Simulation summary

1. In3Ir3Zr2HfMg3 [Imm2, No. 44]: MACE-MPA-0+D3(BJ) (machine-learned potential) V/N 18 Å^3/atom
2. dipotassium monoxide (K2O) [P42/mnm, No. 136]: PET-OMAD-S (machine-learned potential) V/N 25 Å^3/atom [lab value: K2O (Fm-3m): volume 22.22 Å³/atom (diffraction)]
3. AgPd2As [Fm-3m, No. 225]: GAM V/N 17 Å^3/atom
4. titanium(IV) selenide (TiSe2) [Pnma, No. 62]: DFT (PBEsol) V/N 18 Å^3/atom [lab value: TiSe2 (P-3m1): volume 21.80 Å³/atom (diffraction)]
5. ZnMg3O4 [P-6m2, No. 187], at 1.5 GPa: PET-MAD-S 1.6 (machine-learned potential) V/N 11 Å^3/atom
6. RhW [Pmma, No. 51]: DFT (PBEsol) V/N 14 Å^3/atom
7. Au4Ge4Bi3Sb [P3m1, No. 156]: r2SCAN meta-GGA V/N 23 Å^3/atom
8. Nb3Ta2TiC3 [R3, No. 146]: vdW-DF3-opt1 V/N 14 Å^3/atom